First-principles data

## Al1 As2 In5 P4 (P3m1, No. 156)
GGA-PBEsol results
cell volume per atom: 25 Å³/atom

## S2 Se4 Sn2 Ti1 (P3m1, No. 156)
rVV10 results
cell volume per atom: 25 Å³/atom

## Y2PtAg (Fm-3m)
mBEEF results
cell volume per atom: 22 Å³/atom

## C1 Co1 Y2 Zn1 (P4/mmm, No. 123)
SCAN+rVV10 results
cell volume per atom: 18 Å³/atom

## F1 Sc1 Se1 (C2/m, No. 12)
rVV10 results
cell volume per atom: 18 Å³/atom

## Ge1 Nb2 Ni2 Si1 (Imma, No. 74)
MACE-MPA-0 (machine-learned potential) results
cell volume per atom: 14 Å³/atom

## Al1 N4 Sc2 Y1 (Cmmm, No. 65), (010)-plane biaxial strain: +3.6%
PET-OMat-S (machine-learned potential) results
cell volume per atom: 12 Å³/atom

## Ba2 Br6 Sr1 (P6̄2m, No. 189)
r²SCAN results
cell volume per atom: 33 Å³/atom

## Cl3 Hg1 (C2, No. 5)
GGA-PBEsol results
remark: doubtful
cell volume per atom: 31 Å³/atom

## C1 Ga4 N2 O1 (I4̄2m, No. 121)
mBEEF results
cell volume per atom: 12 Å³/atom

## Al3 Ta1 Ti2 (P3̄m1, No. 164)
PET-OMAD-S (machine-learned potential) results
cell volume per atom: 16 Å³/atom

## Cd3 Hg2 Mg1 S6 (P3m1, No. 156)
HSE results
cell volume per atom: 25 Å³/atom

## Cr2 Tl1 (I4/mmm, No. 139)
mBEEF results
cell volume per atom: 15 Å³/atom

## Ge2C3 (C2/m)
GFN1-xTB (tight binding) results
cell volume per atom: 11 Å³/atom

## InPbSb2 (R-3m)
PET-OMat-S (machine-learned potential) results
cell volume per atom: 31 Å³/atom

## LiO2Cl (Cmcm), at 1 GPa
r2SCAN+rVV10 results
cell volume per atom: 13 Å³/atom
measured: LiO2Cl (P42/ncm) at ambient pressure: volume = 14.35 Å³/atom (293 K, diffraction)

## Hg5 Se1 Te4 (I4̄m2, No. 119)
r²SCAN results
cell volume per atom: 34 Å³/atom

## Sr3PdAs4 (Immm)
MACE-MPA-0 (machine-learned potential) results
cell volume per atom: 27 Å³/atom

## Hf2TaWC4 (I4/mmm)
PET-OMat-S (machine-learned potential) results
cell volume per atom: 12 Å³/atom

## Al7 As1 In1 N5 P2 (Pm, No. 6)
TM results
cell volume per atom: 14 Å³/atom

## PtCoO2 (R-3m), +3% biaxial strain in the (10-10) plane
optB88-vdW results
cell volume per atom: 11 Å³/atom

## Au1 Ba2 Zn1 (P3m1, No. 156)
MACE-MPA-0 (machine-learned potential) results
cell volume per atom: 42 Å³/atom

## Ge3 Sn5 (P4̄3m, No. 215)
GGA-PBEsol results
cell volume per atom: 30 Å³/atom

## CsLi2BiBr6 (R-3), -0.5% biaxial strain in the (10-10) plane
SevenNet-0 (machine-learned potential) results
cell volume per atom: 38 Å³/atom

## Pb4 S1 Se2 Te1 (R3m, No. 160), under 4 GPa pressure
GGA-PBEsol results
cell volume per atom: 27 Å³/atom

## Ce3 O1 Y1 (Pm3̄m, No. 221), under 0.5 GPa pressure
HSE results
cell volume per atom: 24 Å³/atom

## Pt2CoAl (P4/mmm)
r2SCAN+rVV10 results
cell volume per atom: 14 Å³/atom

## Al1 As1 B3 P3 (Amm2, No. 38), under 3 GPa pressure
rSCAN results
cell volume per atom: 14 Å³/atom

## Al1 Ga1 Sc1 Zn1 (Pmmm, No. 47)
LDA results
cell volume per atom: 16 Å³/atom

## aluminium oxide (R3m, No. 160)
SCAN results
cell volume per atom: 9 Å³/atom
measured: Al2O3 (R-3c): volume = 8.47 Å³/atom (diffraction)

## Be1 Sb4 Si2 Zn1 (I4̄, No. 82)
r2SCAN+SOC results
cell volume per atom: 26 Å³/atom

## Ga1 Rh1 Ru1 Sc1 (F4̄3m, No. 216)
HISS results
cell volume per atom: 15 Å³/atom